First-principles data

[GLLB-SC] Cd3ZnS3Se (Pmm2): hole effective mass mh* harmonically averaged over directions = 0.370 m_e
[r2SCAN+rVV10] Pt3Ni5GeSi3 (Pm), neutral O interstitial, 24-atom cell: electronic DOS in a window of about ±0.4 eV centered on the Fermi energy = 0.284 states/eV per atom
[MACE-MPA-0 (machine-learned potential)] ordered Hf0.5Zr0.5O2 (I4_1md): E_form = -3.6 eV atom⁻¹
[GGA-PBEsol] Ga7P6As (Cm), Se substituting for P (site 1 of 6), 1 in 12 (remark: doubtful: it relaxed to a cell whose proportions differ from the given one's by over 8%): substitutional energy = 0.7 eV
[PBEsol+U] Mg2NiS3O (Amm2) (remark: doubtful: it includes the strain energy of another functional's geometry): Mg2NiO4–Mg2NiS4 mixing energy (Cmmm endmembers as reference) = 95.64 meV per atom
[HISS] A15 V3Pd, vanadium-site cobalt, 1 in 24 (remark: doubtful: the cell isn't fully relaxed): electronic DOS in a window of about ±0.4 eV centered on the Fermi energy = 0.632 states/eV per atom
[r2SCAN+D3(BJ)] Hf2Sn2S5Se3 (Pm), sulfur-site chlorine (site 2 of 5), 1 in 10: a = 6.377 angstrom, unit cell dimension b = 3.695 angstrom, c-axis lattice parameter = 12.20 angstrom, avg. dopant–NN distance (3 neighbors) = 2.669 angstrom, relative change in volume per atom = -0.603 %
[HSE12s] Pd3Sn2S2 (I2_13), tin-site bismuth, 1 in 8: electronic DOS in a window of about ±0.4 eV centered on the Fermi energy = 0.260 states/eV per atom
[HISS+SOC] AgF2 (100) (I4/mcm), 8.3 Å film: calculated bandgap = 1.1 eV [experiment: bulk AgF2 (alpha-AgF2, Pbca): band gap = 2.2 eV (ceramic, spectroscopic ellipsometry)]
[PET-OMAD-S (machine-learned potential)] ScZr4Se8 (R-3m), neutral zirconium monovacancy (site 1 of 2), 26-atom cell, from the pure elements: ΔEf = 2.7 eV
[r2SCAN+SOC] Sc4BBi2 (I4/mmm): electronic DOS in a window of about ±0.4 eV centered on the Fermi energy = 0.600 states/eV per atom
[HSE] Mg2Co3O8 (C2/m): total magnetic moment per atom = 0.2 Bohr magnetons per atom
[r²SCAN] Ti10CuSb5 (C2), neutral antimony monovacancy (next to 10 Ti), 32-atom cell: electronic DOS in a window of about ±0.4 eV centered on the Fermi energy = 0.921 states/eV per atom
[HISS] Ni3In4 (110) (C2/m), 3.9 Å film (remark: doubtful: it includes the strain energy of another functional's geometry): surface formation energy = 1.2 J m⁻²
[SevenNet-l3i5+D3(BJ) (machine-learned potential)] Ca2HgSn (110) (Fm-3m), 8.0 Å film: surface formation energy = 0.7 J m⁻²
[r²SCAN] BaNiCu2 (R-3m): electronic DOS in a window of about ±0.4 eV centered on the Fermi energy = 0.597 states/eV per atom
[HSEsol] Mg11CrSi12O36 (Imm2): calculated width of the largest electronic gap close to EF = 3.758 eV, calculated energy separation between the highest filled and lowest empty states = 3.758 eV, largest local magnetic moment (spin contribution) = 3.317 Bohr magnetons
[GGA-PBEsol] Co3Ni5Cu2 (P3m1): a = 2.463 angstrom, c-axis lattice parameter = 20.16 angstrom
[GGA-PBEsol] In8Sn (I4/mmm): electronic DOS in a window of about ±0.2 eV centered on the Fermi energy = 0.438 states/eV per atom
[PET-MAD-S 1.6 (machine-learned potential)] Pb5CdS6 (P-3m1): volume per atom = 26 Å³ per atom
[HSE] Ti7BiGa4N4 (P-6m2), middle pair: electronic DOS in a window of about ±0.4 eV centered on the Fermi energy = 0.380 states/eV per atom
[HSE] Ba2P7Br (P2_1/m): calculated width of the largest electronic gap close to EF = 2.371 eV, calculated energy separation between the highest filled and lowest empty states = 2.371 eV
[r²SCAN] Po3Se (Im-3m) (remark: doubtful): ΔE_mix vs. Pm-3m Po and Pm-3m Se = 22.48 meV per atom
[HSE] Ta4AlGe (I422), (100) surface, 9.4 Å film: electronic DOS in a window of about ±0.2 eV centered on the Fermi energy = 0.513 states/eV per atom
[HSE] YScRhNi (F-43m), scandium-site niobium, 1 in 8: electronic DOS in a window of about ±0.4 eV centered on the Fermi energy = 0.518 states/eV per atom
[GGA-PBEsol] BaMg2AuSi (100) (I4mm), 6.8 Å film (remark: doubtful): electronic DOS in a window of about ±0.2 eV centered on the Fermi energy = 0.598 states/eV per atom
[AM05] Mg2CdZnTe4 (Amm2), neutral Cd-on-Zn antisite, 48-atom cell, from the pure elements (remark: doubtful: it includes the strain energy of another functional's geometry): ΔEf = -0.2 eV
[r2SCAN+D3(BJ)] Ti6TaIn5 (Cmmm): volume per atom = 18 Å³ per atom
[r²SCAN] La7Zr (Fm-3m), Lu substituting for La (next to 12 La), 1 in 28: electronic DOS in a window of about ±0.4 eV centered on the Fermi energy = 1.468 states/eV per atom
[GGA-PBEsol] Ta4WRu, slab cut parallel to the (110) plane, about 9 Å thick, with Fe for the outermost Ru: average distance from each atom to its closest neighbor = 2.629 angstrom, distance between the outermost atomic planes = 6.678 angstrom, distance from a substituted site to the nearest host atom in the film = 2.441 angstrom
[HSE] TiAg2Al (P4/mmm): calculated bandgap = 0.0 eV
[PET-OMat-S (machine-learned potential)] L12 ZnPt3 (Pm-3m): speed of sound (longitudinal, polycrystalline) = 3.895 km s⁻¹, transverse acoustic velocity vT in polycrystalline form = 1.805 km s⁻¹, θD^el = 244.6 K